First-principles data

Sc3CoSn3Ge2 in P-62m was studied in DFT-LDA (remark: doubtful: it includes the strain energy of another functional's geometry), where its energy of formation equals -0.52 eV/atom.
Fe2ZnAl in I4/mmm (spins ferromagnetic) was studied in GGA-PBEsol, where its energy of formation equals -0.13 eV/atom.
TaMo3S5Te3 in Pm was studied in MS-B86bl (remark: doubtful: it includes the strain energy of another functional's geometry), where its energy of formation equals -0.60 eV/atom.
ordered Sn$_{2}$PbS$_{1.5}$Te$_{1.5}$ in Pm was studied in HSE (remark: doubtful: it includes the strain energy of another functional's geometry), where its energy of formation equals -0.33 eV/atom.
Within TM, ordered Hg$_{0.5}$Zn$_{0.5}$S$_{0.75}$Te$_{0.25}$ in Cm (remark: doubtful: it includes the strain energy of another functional's geometry) is found to have an energy of formation of -0.34 eV/atom.
Within r²SCAN, ordered K$_{0.5}$Rb$_{2.5}$CuBr$_{2}$ in C2/m is found to have an energy of formation of -1.16 eV/atom.
MoO3 in P6/mmm was studied in r²SCAN, where its energy of formation equals -1.72 eV/atom. In experiments on MoO3 (Pnma), the formation enthalpy is -745.3 kJ/mol (298 K, Kubaschewski thermochemical tables).
Within rMS-RPBEl, W$_{3}$Pt$_{2}$ in P6$_{3}$/mmc (remark: doubtful: it includes the strain energy of another functional's geometry) is found to have an energy of formation of 0.72 eV/atom.
Within r²SCAN, CdHg7S6Se2 in P3m1 (remark: doubtful) is found to have an energy of formation of -0.27 eV/atom.
Mo$_{2}$Rh$_{3}$ in I4/mmm was studied in TM (remark: doubtful: it includes the strain energy of another functional's geometry), where its energy of formation equals 0.09 eV/atom.
Within WC, MgCd$_{2}$SeTe$_{2}$ in Immm (remark: doubtful: it includes the strain energy of another functional's geometry) is found to have an energy of formation of -0.53 eV/atom.
Within PET-OMat-S (machine-learned potential), Lu$_{2}$SSe$_{2}$ in Immm is found to have an energy of formation of -1.90 eV/atom.
Within HSE, PdCoNi$_{2}$Ge$_{2}$ in P-6m2 is found to have an energy of formation of -0.10 eV/atom.
Within GGA-PBEsol, RuAsTe in P21 is found to have an energy of formation of -0.37 eV/atom.
Ni$_{2}$Ga$_{2}$Se$_{5}$ in P-3m1 was studied in HSE (remark: doubtful: it includes the strain energy of another functional's geometry), where its energy of formation equals -0.42 eV/atom.
Fe$_{2}$Ni$_{9}$Si in P4/mmm was studied in rVV10, where its energy of formation equals -0.17 eV/atom.
Within DFT-LDA, VNbMoRu$_{3}$ in P4mm (remark: doubtful: it includes the strain energy of another functional's geometry) is found to have an energy of formation of -0.07 eV/atom.
Ni$_{3}$AuCu$_{2}$In$_{2}$ in Amm2 was studied in GGA-PBEsol, where its energy of formation equals -0.07 eV/atom.
Ba3Ga4Pb2 in C2/m was studied in r²SCAN, where its energy of formation equals -0.60 eV/atom.
Within PET-MAD-S 1.6 (machine-learned potential), Ag$_{2}$ZnAl$_{2}$S$_{5}$ in Cm is found to have an energy of formation of -0.92 eV/atom.
InSnBi in P-43m was studied in GGA-PBEsol, where its energy of formation equals 0.12 eV/atom.
1T-SnSe2 in P-3m1 was studied in RPA@r2SCAN, where its energy of formation equals -0.43 eV/atom. Measurements on it find a formation enthalpy of -124.7 kJ/mol (298 K).
FeMnSe$_{3}$ in Cmc2$_{1}$ was studied in GGA-PBEsol, where its energy of formation equals -0.34 eV/atom.
C$_{14}$H$_{14}$F$_{2}$N$_{2}$OZn in P-1 was studied in r2SCAN+D3(BJ)-ATM, where its energy of formation equals -0.32 eV/atom.
Within r²SCAN, Ag$_{2}$HgGeSeTe$_{3}$ in Ama2 is found to have an energy of formation of -0.15 eV/atom.
Within rVV10, TaCoTe$_{5}$ in Cmcm is found to have an energy of formation of -0.17 eV/atom.
Pd2Se3 in R-3m was studied in r2SCAN+rVV10, where its energy of formation equals -0.30 eV/atom.
Hf$_{8}$Cr in I4/mmm was studied in GGA-PBEsol, where its energy of formation equals 0.17 eV/atom.
Within r²SCAN, PdAu3Ga6 in P3m1 is found to have an energy of formation of -0.29 eV/atom.
MnAgIn$_{2}$Te$_{4}$ in I-42m was studied in HSE (remark: doubtful: it includes the strain energy of another functional's geometry), where its energy of formation equals -0.38 eV/atom.
Within BEEF-vdW, Sc$_{4}$P$_{3}$S in Cmmm is found to have an energy of formation of -1.66 eV/atom.
TlInZn$_{2}$Bi$_{2}$ in Cm was studied in PET-OMAD-S (machine-learned potential), where its energy of formation equals 0.10 eV/atom.